Computed values

crystal	symmetry	case	method	remark	result	experiment
Ta₂Nb₂AsN₃	Pmm2	-	GGA-PBEsol	-	formation energy -0.91 eV/atom	-
GaAlB₂P₄	Pm	-	GAM	-	formation energy 0.07 eV/atom	-
YVOSe₂	C2/m	at p = 10 GPa	HSE06	-	volume 16.4 Å³/atom	-
MnFeGa₂	Fm3̄m	-	HSE06	-	formation energy -0.01 eV/atom	-
alpha-cristobalite SiO2	P43212	-	LDA	-	volume 13.9 Å³/atom	volume 14.27 Å³/atom (296 K, diffraction)
Ba₂LaTaO₆	C2/m	biaxial ε_∥ = -3%, (001) plane	G0W0+BSE	doubtful	binding energy of the lowest direct exciton 0.616 eV; refractive index at 589 nm with excitons 2.160	-
NiBiIn4	P4/mmm	-	HSE06	without LO-TO splitting	highest zone-center phonon frequency 172 cm-1	-
monoclinic As₂Te₃	-	-4.5% axial strain along [001] at fixed cross-section	HSE06+D3(BJ)	-	calculated band gap 0.49 eV	unstrained As2Te3 (monoclinic, C2/m): band gap 1.0 eV (0 K)
TiMoNiAl	F-43m	-	HSE06	-	density of states within about 0.2 eV of the Fermi level 1.065 states/eV per atom; mean Fermi velocity 2.768 10⁵ m/s; shear modulus (Hill average) 55.66 GPa; Young's modulus (Hill average) 150.8 GPa; elastic constant C11 257.1 GPa; elastic constant C12 129.9 GPa	-
BaGe2Te3	P-3m1	-	MS-B86bl	-	volume 31.9 Å³/atom	-
MgZnSi	F-43m	on the lattice of MgZnGa	HSE06	-	lowest optical phonon at the zone centre (negative if imaginary) 202.0 cm⁻¹	-
LiCaP	P6̄2m	-	r²SCAN	-	calculated smallest direct gap 1.778 eV	-
YHOSe	P2₁/m	biaxial ε_∥ = -3%, (001) plane	MACE-MPA-0+D3(BJ) (machine-learned potential)	without LO-TO splitting	highest zone-center phonon frequency 3337 cm-1	-
A15 V₃Ga	-	-	GGA-PBEsol	-	density of states within about 0.2 eV of the Fermi level 1.844 states/eV per atom	-
MgCN₂	P6₃/mmc	shear strain of +0.75% between the [11̄00] and [112̄0] directions	MGGAC	-	calculated smallest direct gap 4.983 eV	-
RbLiSnCl₆	P312	biaxial ε_∥ = -1.6%, (0001) plane	HSE06	-	lowest optical phonon at the zone centre (negative if imaginary) 47.82 cm⁻¹	-
TiNbCo₂NiAl	C2/m	-	LDA	doubtful: it includes the strain energy of another functional's geometry	formation energy -0.38 eV/atom	-
SrPdNi	Imma	-	r²SCAN	-	lowest optical phonon at the zone centre (negative if imaginary) 90.22 cm⁻¹	-
Li₂Ga₂Se₃Te	C2	biaxial ε_∥ = +1%, (010) plane	r²SCAN	-	longest distance from Li to its first shell of neighbours 2.755 Å; strain normal to the (010) plane -1.059 %	-
HfScB₄	P6/mmm	1/1 superlattice	GGA-PBEsol	doubtful: two programs disagree under PBEsol	resistivity from phonons at 300 K (along c) 7.581 μΩ cm	-
Ti	P6/mmm	uniaxially strained by +2.4% along [11̄00]	GGA-PBEsol	-	volume 16.7 Å³/atom	unstrained Ti (P63/mmc): volume 17.66 Å³/atom (diffraction)
alpha-PbO2-type GeO₂	-	biaxial ε_∥ = -1.5%, (001) plane	r²SCAN	-	volume 8.9 Å³/atom	unstrained GeO2 (P42/mnm): volume 9.26 Å³/atom (diffraction)
LaPtTe	P6̄m2	-	HSE12	-	volume 25.2 Å³/atom	-
Ba₂Au₂Sn	C2/m	-	r²SCAN	doubtful: two programs disagree under PBEsol	lattice constant b 9.617 Å	-